{"formula": "monoclinic ZnMgSeTe", "sg": "Cc", "xc": "HSE06", "calculated lowest direct band-gap energy E_dir [eV]": 2.687, "hole conductivity effective mass (directional harmonic mean) [mₑ]": 0.440}
{"formula": "AlPSSe3", "sg": "P1", "xc": "PBEsol", "hole conductivity effective mass (directional harmonic mean) [mₑ]": 0.714, "polycrystalline shear modulus in the Voigt-Reuss-Hill approximation [GPa]": 14.23, "VRH Young's modulus [GPa]": 35.15, "polycrystalline Poisson's ratio ν (Hill average)": 0.235, "speed of sound (longitudinal, polycrystalline) [km s⁻¹]": 3.341}
{"formula": "BaCu2", "sg": "Cmmm", "xc": "PBEsol", "calculated energy band gap [eV]": 0.0}
{"formula": "rhombohedral As3AlN4", "sg": "R3m", "xc": "MACE-MPA-0 (machine-learned potential)", "heat of formation [eV atom⁻¹]": 0.1}
{"formula": "SrPb2Bi", "sg": "P4/mmm", "xc": "PBEsol", "a-axis length [Å]": 4.894, "unit-cell parameter c [Å]": 5.107, "density [g/cm3]": 9.655, "average nearest-neighbor distance ⟨dNN⟩ [Å]": 3.460, "shortest Sr nearest-neighbour distance [Å]": 3.460, "first-shell Sr bond distance (max.) [Å]": 3.536}
{"formula": "Mg3Zn2O5", "sg": "C2/m", "xc": "r2SCAN", "low-frequency dielectric constant": 14}
{"formula": "rhombohedral WB2", "sg": "R-3m", "xc": "LDA", "calculated energy band gap [eV]": 0.0, "experimental value": "WB2 (P63/mmc): band gap = 0 eV (metallic, no gap)"}
{"formula": "orthorhombic ordered Ge0.5Si0.5O2", "sg": "Cmmm", "case": "+1.5% shear strain between [001] and [100]", "xc": "r2SCAN", "calculated energy band gap [eV]": 4.0}
{"formula": "AuIn", "sg": "P21/m", "xc": "r2SCAN", "near-Fermi-level density of states (DOS, window half-width ≈ 0.2 eV) [states/eV per atom]": 0.281, "average band velocity magnitude at EF [10⁵ m/s]": 11.66}
{"formula": "cubic FeSi2", "sg": "Fm-3m", "case": "+0.5% biaxial strain in the (111) plane", "xc": "r2SCAN", "remark": "without LO-TO splitting", "ω_max(Γ) [cm⁻¹]": 323}
{"formula": "trigonal FeNaO6Cl", "sg": "P312", "xc": "MACE-MPA-0+D3(BJ) (machine-learned potential)", "remark": "doubtful: it relaxed to a cell whose proportions differ from the given one's by over 8%; without LO-TO splitting", "ω_max(Γ) [cm⁻¹]": 657}
{"formula": "W2IrPt", "sg": "P4/mmm", "xc": "LDA", "softest optical mode frequency at q = 0 (negative if unstable) [cm⁻¹]": 97.72}
{"formula": "orthorhombic ordered Al0.25In0.75O", "sg": "Amm2", "xc": "SevenNet-l3i5 (machine-learned potential)", "polycrystalline shear modulus in the Voigt-Reuss-Hill approximation [GPa]": 19.20, "VRH Young's modulus [GPa]": 52.72, "maximum zone-centre phonon frequency ω_max of the modelled cell [cm⁻¹]": 605.4, "enthalpy of mixing ΔH_mix from the I4/mmm end members InO and AlO [meV atom⁻¹]": -54.03, "polycrystalline Poisson's ratio ν (Hill average)": 0.373, "speed of sound (longitudinal, polycrystalline) [km s⁻¹]": 4.314}
{"formula": "Rb2CdF4", "sg": "I4/mmm", "xc": "HSE06", "calculated lowest direct band-gap energy E_dir [eV]": 6.922}
{"formula": "triclinic FeZnP2O7", "sg": "P1", "xc": "PBEsol", "softest optical mode frequency at q = 0 (negative if unstable) [cm⁻¹]": 77.75}
{"formula": "monoclinic CuW7", "sg": "C2/m", "case": "on the lattice of W7Ag", "xc": "HSE06", "calculated energy band gap [eV]": 0.0}